Computed values

(110)-oriented CsCl-type RuSc surface, 18.2 Å thick layer by DFT-PBE -> density of states N(E) averaged over approximately E$_F$ ± 0.2 eV 0.987 states/eV per atom
tin monosulfide (SnS) in Pnma, orthorhombic, (110) surface, 9.4 Å thick layer by WC (remark: doubtful) -> IP 4.92 eV [measured: SnS (Pnma): ionisation energy 4.71 eV (single crystal, 300 K, XPS)]
NbCrN2 in P3m1 by DFT (r2SCAN) -> density of states N(E) averaged over approximately E$_F$ ± 0.4 eV 0.466 states/eV per atom, spin polarization P close to the Fermi level 1.06 %, largest on-site spin moment 2.232 μ_B
ordered Ta$_3$Sn$_{0.5}$Ge$_{0.5}$ in Pm-3, cubic, $\mathrm{Si_{Ge}}$, substitution level 1/4 by DFT-PBE (remark: doubtful) -> density of states N(E) averaged over approximately E$_F$ ± 0.4 eV 0.877 states/eV per atom
(10-10)-oriented delta′-niobium nitride surface in P6$_3$/mmc, hexagonal, 5.1 Å thick layer by rVV10 -> density of states N(E) averaged over approximately E$_F$ ± 0.2 eV 0.834 states/eV per atom
Al$_2$GaInN$_4$ in P-42m, tetragonal, $\mathrm{Al_{In}}^{0}$, 32-site supercell by PBE+D3(BJ) -> theoretical widest band gap in the vicinity of the Fermi level 2.020 eV, theoretical energy of the lowest unoccupied state relative to the highest occupied state 2.020 eV
molybdenum disulfide (MoS$_2$), $\mathrm{Ta_{Mo}}$ in a sheet, substitution level 1/12 by WC -> work function 5.97 eV
B2 AgLi by DFT-PBEsol (remark: doubtful) -> density of states N(E) averaged over approximately E$_F$ ± 0.4 eV 0.269 states/eV per atom
Ti2Pd3 in Cmcm, Ag substituting for Pd (next to 4 Pd and 8 Ti), 8.33% Ag by DFT-PBE -> density of states N(E) averaged over approximately E$_F$ ± 0.4 eV 0.916 states/eV per atom
CGe$_6$Sn in P3m1, trigonal, $\mathrm{Sb_{Sn}}$, substitution level 1/4 by DFT-PBEsol -> density of states N(E) averaged over approximately E$_F$ ± 0.4 eV 0.134 states/eV per atom
Cs2KGaCl6 in F-43m by PBE+D4 (remark: doubtful: it includes the strain energy of another functional's geometry) -> formation energy from the elements -1.68 eV per atom
Al$_4$N$_6$ScY in Cm, monoclinic, $\mathrm{Ge_{N}}$ (site 2 of 4), substitution level 1/18 by RPBE -> total magnetization of the cell 1 μ_B, largest on-site spin moment 0.145 μ_B
zinc selenide (ZnSe), thin (110)-oriented layer, ~8 Å thick, outermost Se replaced by Te by revTPSS -> IP 5.05 eV
CGaMo$_2$ MAX phase by DFT-PBEsol -> unit-cell edge length a 3.032 Å, cell parameter along the c axis 13.06 Å [measured: a = 3.01, c = 13.18 Å (powder)]
AlN$_4$ScY$_2$ in R3m, rhombohedral by PET-OMAD-S (machine-learned potential) -> volume 12.0 Å3/atom
Bi$_2$MnSe$_4$ in P-1, triclinic by DFT (r2SCAN) (remark: not the ground state) -> largest on-site spin moment 4.418 μ_B [measured: Bi2MnSe4 (C2/m): ordered moment 3.45 μB (single crystal, for Mn, 4.2 K, single-crystal neutron diffraction)]
Cu5As2O10 in P-1 by MACE-MPA-0 (machine-learned potential) -> volume 12.3 Å3/atom
trirutile magnesium antimonate, $\mathrm{O_{i}}^{0}$, 36-site supercell by DFT (r2SCAN) -> maximum atomic displacement in the host lattice 0.721 Å
InTe, sheet by DFT-PBEsol -> unit-cell edge length a 4.268 Å, vertical distance between the top and bottom atoms 5.542 Å
S$_2$Sb$_4$SeTe$_3$ in P1, triclinic by PBE+D3(BJ) (remark: doubtful: the gap is so narrow that the bands may be inverted) -> effective mass of electrons 0.18 m_0
(0001)-oriented trigonal tellurium surface in P3$_1$21, trigonal, 11.9 Å thick layer by hybrid DFT (HSE06) -> conduction band minimum below the vacuum level 4.94 eV [measured: Te (P3121): electron affinity 4.6 eV]
M'-YTaO4 in P2/c, neutral Ta-on-Y antisite, 24-atom cell by DFT-PBE -> average nearest-neighbor outward relaxation at the defect site -0.046 Å, maximum atomic displacement in the host lattice 0.343 Å
GeSiO4 in C2221 by DFT-PBE -> unit-cell edge length a 7.179 Å, unit-cell edge length b 7.187 Å, cell parameter along the c axis 7.115 Å
titanium(III) oxide (Ti$_2$O$_3$) in R-3c, rhombohedral, (0001) surface, 6.9 Å thick layer by DFT (LDA) -> work function 3.41 eV [measured: Ti2O3 (R-3c): work function 3.9 eV (single crystal, (10-12) face, UHV cleaved)]
Ge$_3$Si$_2$Sn in I-4m2, tetragonal, $\mathrm{V_{Si}}^{0}$, referenced to the elemental phases, 54 atoms per supercell, biaxial ε$_∥$ = +1% in (001) by DFT-PBEsol (remark: doubtful) -> defect formation enthalpy ΔH$_f$ 1.68 eV
In2GaAlP4 (010) surface in No. 8, film 10.0 angstroms in thickness by r²SCAN+D4 -> conduction band minimum below the vacuum level 4.21 eV
Mn3Sn in P63/mmc, (0001) surface, 8.6 Å film by DFT-PBE -> density of states N(E) averaged over approximately E$_F$ ± 0.2 eV 1.038 states/eV per atom, spin polarization P close to the Fermi level -9.48 %, largest on-site spin moment 2.806 μ_B
(110)-oriented AlInN$_5$Sc$_3$ surface in I4mm, tetragonal, 6.6 Å thick layer by DFT (LDA) -> conduction band minimum below the vacuum level 3.06 eV
1T-HfS2 in P-3m1, sheet, 2 layers by DFT-PBEsol -> conduction band minimum below the vacuum level 5.28 eV
C in Fmmm, sheet, 2 layers by rVV10 -> cleavage energy E$_{cl}$ 0.45 J/m2
Si$_4$TiW in P-1, triclinic by DFT-PBE -> density of states N(E) averaged over approximately E$_F$ ± 0.4 eV 0.337 states/eV per atom
(010)-oriented marcasite-type chromium diantimonide surface, 6.9 Å thick layer by DFT-PBE (remark: not the ground state) -> surface energy per unit area 0.74 J/m2